crystal, space group, system, theory, remark, result, experiment
Nb2CuRh, C2/m, -, HSE, -, calculated energy band gap 0.0 eV, -
B3 BeSe, -, (111)-plane biaxial strain: +2.4%, CAM-B3LYP, without LO-TO splitting, highest Γ-point phonon frequency 503 1/cm, "BeSe (F-43m): highest zone-centre phonon 501 cm⁻¹ (film, Raman scattering)"
Mg3Se4Zn, Amm2, -, r²SCAN, -, volume per atom 27 Å3/atom, -
Hf2RhAl3, R-3m, -, GGA-PBEsol, -, DOS near EF (about ±0.2 eV) 0.792 states/eV per atom; G_Hill 90.74 GPa; VRH Young's modulus 226.6 GPa; elastic tensor component C11 262.0 GPa; elastic tensor component C12 82.45 GPa; elastic tensor component C13 95.12 GPa, -
AgSi3Sr, I4mm, -, GGA-PBEsol, -, electrical resistivity at 300 K 20 micro-ohm cm, -
LuMgNO, P4/mmm, -, HSE, -, calculated energy band gap 2.1 eV, -
As2InP2Tl3, C2, -, r²SCAN, -, lowest ω_opt(Γ) (< 0 if imaginary) 35.15 1/cm, -
P2Pd, C2/c, -0.8% uniaxial strain parallel to [001], HSE, -, volume per atom 17 Å3/atom, -
CdPbSSe, P-6m2, with the lattice vectors of MgPbSSe, LDA (VWN), -, calculated energy band gap 0.4 eV, -
Al2Pd, Fm-3m, -, DFT-LDA, -, volume per atom 17 Å3/atom, -
Ag2AsO6Ta, P-1, with the lattice vectors of Ag2VAsO6, GGA-PBEsol, -, lowest ω_opt(Γ) (< 0 if imaginary) 26.92 1/cm; mean clamped-ion dielectric constant 4.825; static refractive index n(0) averaged over directions 2.197, -
CuGaHg2Se4, I-4, -, AM05, -, G_Hill 18.06 GPa; VRH Young's modulus 49.03 GPa; elastic tensor component C11 73.32 GPa; elastic tensor component C12 53.18 GPa; elastic tensor component C13 49.32 GPa; elastic tensor component C33 67.04 GPa, -